Simulation summary

Compound	Symmetry	Case	Functional	Remark	Result	measured
α-SnSe	Pnma	-	DFT (r2SCAN)	-	theoretical smallest direct gap 0.950 eV	smallest direct gap = 1.06 eV (orthorhombic layered, single crystal, 300 K, spectroscopic ellipsometry)
tin lead oxide (SnPb₃O₄)	I4mm	atomically thin sheet, 2 monolayers	DFT (LDA)	-	theoretical smallest direct gap 1.442 eV	-
ordered Ga₀.₆Al₀.₄As	Cm	Ge-on-Ga substitution (GeGa) (site 1 of 3), substituted fraction x = 1/9	MACE-MPA-0+D3(BJ) (machine-learned potential)	-	substitution energy E_sub 1.0 eV	-
lithium silver germanide (Li₂AgGe)	Fm3̄m	(110)-oriented surface, 4.4 Å thick	DFT (r2SCAN)	-	electronic DOS in a window of about ±0.2 eV centered on the Fermi energy 0.445 states/eV per atom	-
ordered InAs₀.₅P₀.₅	P4̄m2	-	DFT (PBEsol)	doubtful: it includes the strain energy of another functional's geometry	mixing enthalpy with respect to F4̄3m InAs and F4̄3m InP 6.228 meV/atom	-
silver zinc oxide (Ag₂ZnO₄)	I4₁/amd	Ga-on-Zn substitution (GaZn), substituted fraction x = 1/4	DFT (r2SCAN)	doubtful	net magnetic moment of the simulation cell (spin only) 0.477 Bohr magnetons; highest spin moment of any atom 0.029 Bohr magnetons	-
La2MnGa6	Fm-3m	-	DFT (PBEsol)	-	min. optical phonon freq. at Γ (imag. as negative) 89.73 cm-1	-
Se₃Te₅	I4/mmm	-	DFT (PBEsol)	-	formation energy 0.1 eV/atom	-
diamond cubic elemental silicon(111)	-	H-terminated 15.7 Å slab	SCAN	-	ionization potential 4.9 eV	-
TaWSe2Te2	P3m1	neutral Te interstitial, 24-atom cell, from the pure elements	PET-OMAD-S (machine-learned potential)	doubtful: it includes the strain energy of another functional's geometry	ΔE_f 2.6 eV	-
zirconium aluminum oxide (Zr₁₀Al₆O)	P3̄1m	neutral Al vacancy (VAl), 34 atoms per supercell, pure elements as reference	DFT (PBEsol)	doubtful: it includes the strain energy of another functional's geometry	ΔE_f 2.4 eV	-
chromium monosilicide(001)	P2₁3	9.1 Å thick	DFT (PBEsol)	doubtful	average nearest-neighbour interatomic distance 2.307 Å; slab thickness d between the centres of the outermost atoms 7.696 Å; shortest interatomic contact 2.219 Å	-